First-principles data

PET-OMat-S (machine-learned potential) run on Y4Sc3 [I4/mmm] finished: average volume per atom = 29.0 Å³ per atom
PET-MAD-S 1.6+D3(BJ) (machine-learned potential) run on InGaV2O8 [P2] finished: average volume per atom = 10.2 Å³ per atom
PBEsol run on PtPdZn4 [C2/m, no. 12] finished: average volume per atom = 13.8 Å³ per atom
PBEsol run on tetragonal rutile vanadium(IV) oxide finished: average volume per atom = 9.6 Å³ per atom; vs expt.: volume = 9.77 Å³/atom (diffraction)
MACE-MPA-0 (machine-learned potential) run on SrPbSTe [R3m, no. 160] finished: average volume per atom = 32.1 Å³ per atom
PBEsol run on Pd2Cu2Sn [C2/m, no. 12] finished: average volume per atom = 14.5 Å³ per atom
r²SCAN run on Ir3Ni3GeSi5 [Pmm2, no. 25] finished: average volume per atom = 12.8 Å³ per atom
SevenNet-l3i5 (machine-learned potential) run on IrCo2 [C2/m] finished: average volume per atom = 12.4 Å³ per atom
r2SCAN+D3(BJ) run on Sc4TeSe3Cl4 [Fmm2, no. 42] finished: average volume per atom = 25.6 Å³ per atom
SCAN0 run on CsRbK4O2Cl2 [P4/m] finished: average volume per atom = 28.4 Å³ per atom
LDA run on ordered ZnSiP1.5Sb0.5 [C2, no. 5] finished: average volume per atom = 20.1 Å³ per atom
r2SCAN+D3(BJ) run on SnSSe [P63mc, no. 186] finished: average volume per atom = 24.7 Å³ per atom
HSE06 run on Sr2RhAuC [P4/mmm, no. 123] finished: average volume per atom = 23.2 Å³ per atom
SevenNet-l3i5 (machine-learned potential) run on InSnBi [P3m1, no. 156] finished: average volume per atom = 29.4 Å³ per atom
PBEsol run on CsPbI2Br [Cmc21, no. 36] finished: average volume per atom = 41.7 Å³ per atom; vs expt.: CsPbI2Br (P21/m): volume = 48.16 Å³/atom (295 K, diffraction)
MACE-MPA-0+D3(BJ) (machine-learned potential) run on Nb3SBr7 [P3m1] finished: average volume per atom = 26.0 Å³ per atom
SevenNet-l3i5 (machine-learned potential) run on HfMoSi [Pnma] finished: average volume per atom = 16.7 Å³ per atom
r²SCAN run on ordered K0.25Na0.75CuS [C2/m, no. 12] finished: average volume per atom = 18.7 Å³ per atom
r²SCAN run on wolframite-type magnesium molybdate finished: average volume per atom = 10.9 Å³ per atom; vs expt.: MgMoO4 (C2/m): volume = 13.23 Å³/atom (293 K, diffraction)
PBEsol run on Re3Fe3AlGa [Fmmm, no. 69] finished: average volume per atom = 13.1 Å³ per atom
r2SCAN+rVV10 run on V2PdAg [C2/m, no. 12] finished: average volume per atom = 14.3 Å³ per atom
r2SCAN+SOC run on Ca2Rh [I4/mcm] finished: average volume per atom = 25.7 Å³ per atom
PET-OMat-S (machine-learned potential) run on NbNi4Al [F-43m] finished: average volume per atom = 12.5 Å³ per atom
r²SCAN run on Sr6RhSb2 [P-62m, no. 189] finished: average volume per atom = 35.0 Å³ per atom